Benchmark for wurtzite CdS (P63mc)

### Volume
| source | value | notes |
|---|---|---|
| BLYP | 27.48 Å³/atom | calculated |
| r²SCAN+D3(BJ) | 24.98 Å³/atom | calculated |
| GGA-PBE | 26.11 Å³/atom | calculated |
| revPBE+D3(BJ) | 24.97 Å³/atom | calculated |
| r²SCAN | 25.4 Å³/atom | calculated |
| SevenNet-0+D3(BJ) (machine-learned potential) | 25.31 Å³/atom | calculated |
| B3LYP | 26.63 Å³/atom | calculated |
| MACE-MPA-0 (machine-learned potential) | 26.32 Å³/atom | calculated |
| GGA-PBEsol | 24.82 Å³/atom | calculated |
| PET-MAD-S 1.6 (machine-learned potential) | 25.35 Å³/atom | calculated |
| DFT-LDA | 24.07 Å³/atom | calculated |
| vdW-DF-C09 | 25.24 Å³/atom | calculated |
| PBE0 | 25.45 Å³/atom | calculated |
| r²SCAN+D4 | 25.11 Å³/atom | calculated |
| lab | 25.12 Å³/atom | diffraction |

### Young's modulus
| source | value | notes |
|---|---|---|
| GGA-PBE | 46.65 GPa | calculated |
| OFR2 | 44.6 GPa | calculated |
| revPBE+D3 | 38.4 GPa | calculated |
| r²SCAN+SOC | 46.52 GPa | calculated |
| PBE+D3 | 40.66 GPa | calculated |
| PBE0 | 50.3 GPa | calculated |
| HSE | 50.2 GPa | calculated |
| rVV10 | 41.4 GPa | calculated |
| SCAN | 47.2 GPa | calculated |
| r²SCAN | 46.34 GPa | calculated |
| BEEF-vdW | 43.8 GPa | calculated |
| PBEsol+D3(BJ) | 42.07 GPa | calculated |
| DFT-LDA | 49.32 GPa | calculated |
| GGA-PBEsol | 47.51 GPa | calculated |
| lab | 42 GPa | hexagonal, 293 K, polycrystal average from single-crystal data |
| lab | 45 GPa | - |

### C12
| source | value | notes |
|---|---|---|
| GGA-PBEsol | 52.71 GPa | calculated |
| r²SCAN+rVV10 and r²SCAN | 55.4 GPa | calculated |
| PBE0 | 50.3 GPa | calculated |
| BLYP | 37.14 GPa | calculated |
| PBE+rVV10L | 49.21 GPa | calculated |
| HSE | 49.6 GPa | calculated |
| r²SCAN | 51.91 GPa | calculated |
| B3LYP | 43.3 GPa | calculated |
| LDA+U | 58.13 GPa | calculated |
| PBEsol+D3(BJ) | 59.33 GPa | calculated |
| optB88-vdW | 48.5 GPa | calculated |
| BEEF-vdW | 41.5 GPa | calculated |
| PET-OMAD-S+D3(BJ) (machine-learned potential) | 57.96 GPa | calculated |
| GGA-PBE | 45.04 GPa | calculated |
| lab | 52.1 GPa | hexagonal (6mm), single crystal |
| lab | 54 GPa | - |
| lab | 58.1 GPa | hexagonal, single crystal, constant electric field |